SnSSe (space group P3m1) by HSE06@PBE -> calculated maximum gap around the Fermi energy 1.209 eV, calculated electronic gap between occupied and empty levels 1.209 eV; vs experiment: SnSSe (alloy, P-3m1): band gap = 1.59 eV (nanostructure, diffuse reflectance)
ordered Sc0.75Al0.25N (space group P-43m), Ar_{i} (q = 0), 32-atom cell by revTPSS -> calculated maximum gap around the Fermi energy 1.435 eV, calculated electronic gap between occupied and empty levels 1.435 eV
Zn15InS16 (space group P3m1) by HSE06 -> calculated maximum gap around the Fermi energy 2.433 eV, calculated electronic gap between occupied and empty levels 0.000 eV
antimony selenide (space group Pnma) by PBE+D3(BJ) (remark: doubtful) -> calculated maximum gap around the Fermi energy 0.885 eV, calculated electronic gap between occupied and empty levels 0.885 eV; vs experiment: band gap = 1.18 eV (298 K)
Li4Nb3Mn3Te2O16 (space group Cm), Mn_{Li} (q = 0) (site 4 of 4), 28-atom cell by r2SCAN (remark: not the ground state) -> calculated maximum gap around the Fermi energy 0.845 eV, calculated electronic gap between occupied and empty levels 0.277 eV
GeSi9 (space group Cm), Ga substituting for Si (site 8 of 9), 1 in 27 by PBEsol (remark: doubtful: the k-points may have missed a band edge, or a crossing of bands) -> calculated maximum gap around the Fermi energy 0.451 eV, calculated electronic gap between occupied and empty levels 0.000 eV
antimony telluride, As_{Te} (6-fold site) in a sheet, under -2% of biaxial strain in its plane, 8.33% As by HSE03 -> calculated maximum gap around the Fermi energy 0.810 eV, calculated electronic gap between occupied and empty levels 0.000 eV
Ga2AlAs3 (space group P3m1), Ge_{As} (next to 3 Al and 1 Ga), 1 in 12 by PBE+D3(BJ) -> calculated maximum gap around the Fermi energy 0.503 eV, calculated electronic gap between occupied and empty levels 0.000 eV
silicon diselenide (space group Ibam), B_{Si}, 12.5% B by PBE+D3 -> calculated maximum gap around the Fermi energy 1.255 eV, calculated electronic gap between occupied and empty levels 0.000 eV; vs experiment: undoped SiSe2 (phase not stated): band gap = 2.4 eV
Cd3MnTe4 (space group Pmm2) by PBEsol -> calculated maximum gap around the Fermi energy 0.896 eV, calculated electronic gap between occupied and empty levels 0.896 eV
ordered W0.5Mo0.5Te2, two-dimensional structure by r2SCAN -> calculated maximum gap around the Fermi energy 1.264 eV, calculated electronic gap between occupied and empty levels 1.264 eV
CdZn2S3 (space group P3m1) by PBE0@PBE -> calculated maximum gap around the Fermi energy 3.256 eV, calculated electronic gap between occupied and empty levels 3.256 eV
cuprous oxide (space group Pn-3m), N_{O}, 1 in 8 by PBEsol (remark: doubtful) -> calculated maximum gap around the Fermi energy 0.555 eV; vs experiment: undoped Cu2O (Pn-3m): band gap = 2.17 eV (0 K, direct)
HfTi2GeO8 (space group Cmm2) by PBEsol+U -> calculated maximum gap around the Fermi energy 1.885 eV, calculated electronic gap between occupied and empty levels 1.885 eV
HfZrS2Se2 (space group P-3m1) by PBE0@PBE -> calculated maximum gap around the Fermi energy 1.852 eV, calculated electronic gap between occupied and empty levels 1.852 eV
ScInAl2N4 (space group I-4), Pb_{In}, 1 in 4 by PBE -> calculated maximum gap around the Fermi energy 1.399 eV, calculated electronic gap between occupied and empty levels 0.000 eV